DFT results

Within EAM (force field), Mg7Ta in Fm-3m (remark: without LO-TO splitting) is found to have a maximum zone-center phonon frequency (no LO-TO splitting) of 294 cm⁻¹.

Within PET-OMat-S (machine-learned potential), tetragonal NiRuSi₂ in P4/mmm (at 1.5 GPa) (remark: without LO-TO splitting) is found to have a maximum zone-center phonon frequency (no LO-TO splitting) of 439 cm⁻¹.

trigonal ScAl₂N₃ in P3m1 was studied in DFT (r2SCAN) (remark: without LO-TO splitting), where its maximum zone-center phonon frequency (no LO-TO splitting) equals 831 cm⁻¹.

Within DFT (PBE), orthorhombic Cu₂CsBr₃ in Cmcm (-3.6% biaxial strain in the (001) plane, other dimensions held) (remark: without LO-TO splitting) is found to have a maximum zone-center phonon frequency (no LO-TO splitting) of 207 cm⁻¹.

Within PET-OMAD-S (machine-learned potential), orthorhombic SiGe in Pmma (remark: without LO-TO splitting) is found to have a maximum zone-center phonon frequency (no LO-TO splitting) of 477 cm⁻¹. In experiments on Si0.5Ge0.5 (diamond-type random alloy, Fd-3m), the highest zone-centre phonon is 490 cm⁻¹ (film, 300 K, Raman scattering).

Within SevenNet-l3i5 (machine-learned potential), hexagonal NbMoN₂ in P-6m2 (remark: without LO-TO splitting) is found to have a maximum zone-center phonon frequency (no LO-TO splitting) of 682 cm⁻¹.

HfWV2Si4 in Pm was studied in PET-OMat-S (machine-learned potential) (remark: without LO-TO splitting), where its maximum zone-center phonon frequency (no LO-TO splitting) equals 456 cm⁻¹.

rhombohedral LaRbS₂ in R-3m (+1.6% uniaxial strain along [0001]) was studied in DFT (PBEsol) (remark: without LO-TO splitting), where its maximum zone-center phonon frequency (no LO-TO splitting) equals 238 cm⁻¹.